DFT results

| Crystal | Symmetry | System | Theory | Remark | Result | lab value |
|---|---|---|---|---|---|---|
| orthorhombic HfMo$_{2}$Nb$_{2}$C$_{5}$ | Imm2 | - | LAK | - | density of states within about 0.4 eV of the Fermi energy 0.427 states/eV per atom | - |
| 2H-LiNbS$_{2}$ (11-20) | P6$_{3}$/mmc | 5.0 Å film | PBEsol | - | mean nearest-neighbour (NN) spacing 2.409 Å; slab thickness d between the centres of the outermost atoms 3.647 Å; separation of the closest pair of atoms 2.335 Å | - |
| orthorhombic ordered Sn$_{0.125}$Si$_{0.375}$Ge$_{0.5}$ | Amm2 | $\mathrm{V_{Sn}}^{0}$, 32-atom cell | PBEsol | - | average outward displacement of the defect's nearest neighbors -0.453 Å; maximum change in position of a host atom 0.655 Å | - |
| NaLuO2 | I41/amd | (001) surface, 7.5 Å film | PW91 | - | ionization energy 4.31 eV | - |
| Ga2AlPAs2 | P3m1 | - | PBE | - | second-order elastic constant C$_{13}$ 31.23 GPa; second-order elastic constant C$_{33}$ 142.0 GPa; second-order elastic constant C$_{44}$ 38.22 GPa | - |
| monoclinic ordered YSc$_{0.5}$AlIn$_{0.5}$N$_{3}$ | C2/m | - | PBEsol | - | effective mass of electrons 0.36 m0 | - |
| monoclinic ordered Hf$_{0.2}$Zr$_{0.4}$Ti$_{0.4}$N | Cm | - | PBE | - | density of states within about 0.4 eV of the Fermi energy 0.373 states/eV per atom | - |
| B2 RuSi (110) | - | 12.3 Å film | optB88-vdW | - | work function Φ 5.31 eV | - |
| CuPt-ordered In$_{0.5}$Ga$_{0.5}$Sb | - | - | PBE | - | unit cell dimension a 4.543 Å; c 22.29 Å; density ρ 5.353 g/cc; mean nearest-neighbour (NN) spacing 2.739 Å; separation of the closest pair of atoms 2.690 Å | - |
| monoclinic ordered K$_{0.2}$Na$_{0.8}$Cl | C2/m | $\mathrm{Na_{i}}^{0}$, 30-atom cell | r²SCAN | - | maximum change in position of a host atom 0.571 Å | - |
| Ca2CrMoO8 | I-4m2 | - | MACE-MPA-0 (machine-learned potential) | - | isotropic shear modulus μ (Hill approximation) 24.39 GPa; Young's modulus E in the Hill approximation 65.45 GPa; frequency of the highest optical mode at Γ in the computed cell 899.0 1/cm; energy relative to the composition-weighted average of CaCrO$_{4}$ and CaMoO$_{4}$ in their I41/amd forms 1.870 meV per atom; Poisson's ratio (Hill) 0.342; v$_{L}$ (polycrystal) 5.547 km s⁻¹ | - |
| tetragonal Ti$_{2}$Ag (101) | I4/mmm | 11.4 Å film | PBEsol | - | density of states within about 0.2 eV of the Fermi energy 1.116 states/eV per atom | - |
| Cu | Fm-3m | (111) surface, 8.3 Å film | RPBE | - | work function Φ 4.45 eV | work function = 4.9 eV (fcc, (111) face, STM local work function spectroscopy) |
| monoclinic Sn$_{3}$S$_{2}$Se$_{4}$ | Cm | - | MACE-MPA-0+D3(BJ) (machine-learned potential) | - | frequency of the lowest Γ-point optical mode (negative values denote imaginary frequencies) 49.56 1/cm | - |
| monoclinic Ni$_{3}$Cd$_{2}$Sn$_{2}$ (001) | C2/m | 4.9 Å film | optB88-vdW | - | work function Φ 4.27 eV | - |
| ordered PtSe$_{0.25}$S$_{1.75}$ | - | $\mathrm{V_{Pt}}^{0}$ (next to 6 S) in a sheet, 36-atom cell | HSE06@PBE | - | calculated max. energy gap near E$_{F}$ 1.466 eV; calculated HOMO-LUMO gap 0.418 eV | - |
| CoAgAl4 | R-3m | (11-20) surface, 6.2 Å film | AM05 | - | work function Φ 4.22 eV | - |
| beta1-Ni$_{3}$Si | - | $\mathrm{V_{Si}}^{0}$, 32-atom cell | PBEsol | - | average outward displacement of the defect's nearest neighbors -0.001 Å; maximum change in position of a host atom 0.001 Å | - |
| GeBiSbTe₄ | R3m | Al_Ge defect, substitution level 1/4 | rev-vdW-DF2 | - | substitutional energy -0.22 eV | - |
| tetragonal CSi$_{7}$ | P-4m2 | $\mathrm{V_{Si}}^{0}$ (site 2 of 4), 32-atom cell | SCAN | doubtful | density of states within about 0.4 eV of the Fermi energy 0.137 states/eV per atom | - |
| rutile TiO$_{2}$ | P4$_{2}$/mnm | $\mathrm{V_{Ti}}^{0}$, 24-atom cell | r²SCAN | - | average outward displacement of the defect's nearest neighbors 0.159 Å; maximum change in position of a host atom 0.488 Å | - |
| trigonal In$_{2}$GaSb$_{3}$ | P3m1 | $\mathrm{Hg_{In}}$ (site 2 of 2), 1 in 8 | PBEsol | - | density of states within about 0.4 eV of the Fermi energy 0.151 states/eV per atom | - |
| hcp Co | P63/mmc | (0001) surface, 15.9 Å film | PBE | doubtful: it includes the strain energy of another functional's geometry | surface energy per unit area 2.10 J/m2 | Co (β (HCP), P63/mmc): mean surface energy = 2.1 J/m² |
| tetragonal CoNi$_{2}$Si$_{6}$ (100) | I4/mmm | 3.8 Å film | LDA | doubtful: it includes the strain energy of another functional's geometry | surface energy per unit area 1.77 J/m2 | - |
| 2H-SnS$_{2}$ | P-3m1 | 2D sheet, 1 layer | PBE+D2 | - | ionization energy 6.75 eV | SnS2 (P-3m1): ionisation energy = 6.44 eV (single crystal, 300 K, slight surface contamination, possible band bending, XPS) |
| rhombohedral Pt$_{2}$Bi$_{3}$Sb (0001) | R-3 | 4.0 Å film | r²SCAN | doubtful | density of states within about 0.2 eV of the Fermi energy 0.317 states/eV per atom | - |
| monoclinic ordered Ge$_{0.5}$Si$_{2.5}$N$_{4}$ | Pm | $\mathrm{V_{N}}^{0}$ (site 2 of 8), 28-atom cell, from the pure elements | PBEsol | - | defect formation energy 5.19 eV | - |
| BiSb$_{3}$Te$_{6}$ | - | 2D sheet | PBEsol | - | ionization energy 5.06 eV | - |
| Hg2GeO4 | Fddd | neutral O interstitial, 28-atom cell, from the pure elements | PBE+D3(BJ) | - | defect formation energy 1.66 eV | - |
| WMo2 | Cmcm | - | PET-OMAD-S (machine-learned potential) | - | volume per atom 15.5 Å³ per atom | - |
| cubic ordered Al$_{0.25}$In$_{0.75}$P | P-43m | $\mathrm{V_{P}}^{0}$, 32-atom cell | r²SCAN | - | calculated max. energy gap near E$_{F}$ 1.333 eV; calculated HOMO-LUMO gap 0.000 eV | Al0.25In0.75P (alloy, P63mc): band gap = 2.05 eV (nanostructure, 300 K, cathodoluminescence) |
| orthorhombic LiYAlSi$_{2}$ | Imm2 | - | PBE | - | density of states within about 0.4 eV of the Fermi energy 0.471 states/eV per atom | - |